First-principles data

We ran hybrid DFT (HSE06) on Au_Sn in scrutinyite-type SnO2 (with 12.5% gold) and found that its calculated widest gap near the Fermi level is 1.545 eV, its calculated gap between filled and empty levels is 1.545 eV, its net spin moment of the cell is 1 μB and its largest spin moment on one atom is 0.414 μB. As measured, SnO2 (Pbcn) has a band gap of 3.74 eV (film, optical transmission).
We ran DFT (LDA) on In6NSb3As2 in Cm, no. 8 (remark: doubtful: it includes the strain energy of another functional's geometry) and found that its formation energy is -0.05 eV per atom.
When Al_Zn (site 2 of 5) in Zn12Ag3Ti in P4/mmm, no. 123 (with 8.33% aluminum) is calculated with DFT (r2SCAN), the lattice constant a is 3.972 Å, the lattice constant c is 15.12 Å, the mean distance from the doped site to its 12 nearest neighbours is 2.784 Å and the change in volume per atom is 0.848 %.
We ran DFT (PBEsol) on the (101) AlCo4Ti5 surface in P4/mmm, no. 123 (11.3 Å thick film) and found that its net magnetic moment is 0.21 μB per atom.
When Rb4CaCdSn2 in C2/m is calculated with PET-OMAD-S (machine-learned potential), the transverse speed of sound in a polycrystal is 1.304 km/s and the elastic Debye temperature is 123.1 K.
When neutral V_Zr (12-fold site) in ZnFeZr6 in C2/m, no. 12 (32-atom host supercell) is calculated with DFT (r2SCAN), the mean outward shift of the defect site's first shell of neighbours is 0.005 Å and the largest shift of a host atom is 0.090 Å.
When Se_Te in Hf2Te3 in R-3, no. 148 (sublattice concentration 1/18) is calculated with HSEsol, the density of states within about 0.4 eV of the Fermi level is 0.363 states/eV per atom.
When Co substituting for Ni in Ti5Ni4P4 in P-1 (1 in 8) is calculated with DFT (r2SCAN), the lattice constant a is 3.481 Å, the lattice constant b is 7.101 Å, the lattice constant c is 7.102 Å, the mean distance from the doped site to its 12 nearest neighbours is 2.548 Å and the change in volume per atom is -0.200 %.
When MoReS3Se in P2/m is calculated with v2-sregTM, the density of states within about 0.4 eV of the Fermi level is 0.431 states/eV per atom.
We ran r2SCAN+rVV10 on neutral Cu_i in CuNiYSi2 in I-4m2, no. 119 (25-atom host supercell) and found that its density of states within about 0.4 eV of the Fermi level is 0.355 states/eV per atom.
When Ga5NPAs3 in Cm, no. 8 is calculated with r2SCAN+D3(BJ)+SOC (remark: doubtful: it includes the strain energy of another functional's geometry), the formation energy is -0.38 eV per atom.
When Ga6Te3SeS2 in Cm, no. 8 is calculated with PET-OMat-S+D3(BJ) (machine-learned potential), the lowest optical phonon at the zone centre (negative if imaginary) is 41.23 cm⁻¹.
We ran DFT (r2SCAN) on anticotunnite Mg2Si and found that its lattice constant a is 7.000 Å, its lattice constant b is 4.194 Å and its lattice constant c is 7.992 Å.
We ran PET-OMAD-S (machine-learned potential) on CdPb2S3 in Cmcm, no. 63 and found that its volume is 23.8 Å³ per atom.
We ran vdW-DF3-opt2 on Pt3Se4Te2 in Cm and found that its density of states within about 0.2 eV of the Fermi level is 0.332 states/eV per atom.
When the (11-20) Ga4PdRh2Y surface in R-3m, no. 166 (10.5 Å thick film) is calculated with HSE12s, the density of states within about 0.2 eV of the Fermi level is 0.433 states/eV per atom.
We ran DFT (r2SCAN) on the (010) WZrMn2O8 surface in Cmmm, no. 65 (10.5 Å thick film) (remark: not the ground state) and found that its ionization potential is 6.24 eV.
We ran PET-OMat-S (machine-learned potential) on neutral V_Se (site 2 of 7) in Zr4HfSe7Te3 in P3m1, no. 156 (45-atom cell, μi = μi(pure element)) (remark: doubtful: it includes the strain energy of another functional's geometry) and found that its formation energy is 3.09 eV.
We ran r2SCAN+SOC on Ba8Ca in I4/mmm and found that its density of states within about 0.2 eV of the Fermi level is 1.482 states/eV per atom.
We ran hybrid DFT (HSE06) on Sn2TiTe3Se3 in P1 (remark: doubtful: it includes the strain energy of another functional's geometry) and found that its formation energy is -0.43 eV per atom.
When the (110) NiIrSi surface in F-43m, no. 216 (11.5 Å thick film) is calculated with hybrid DFT (HSE06) (remark: doubtful: it includes the strain energy of another functional's geometry), the surface energy is 2.21 J/m².
We ran rVV10 on Cu2Te in Cmcm, no. 63 and found that its density of states within about 0.4 eV of the Fermi level is 0.446 states/eV per atom.
We ran BEEF-vdW on neutral V_Hg in NiHg2TeO6 in R-3, no. 148 (40-atom host supercell) (remark: not the ground state) and found that its net spin moment of the cell is 9.998 μB and its largest spin moment on one atom is 1.695 μB.
When Ag_Pt in α-Pt2Si (sublattice concentration 1/16) is calculated with hybrid DFT (HSE06), the density of states within about 0.4 eV of the Fermi level is 0.206 states/eV per atom.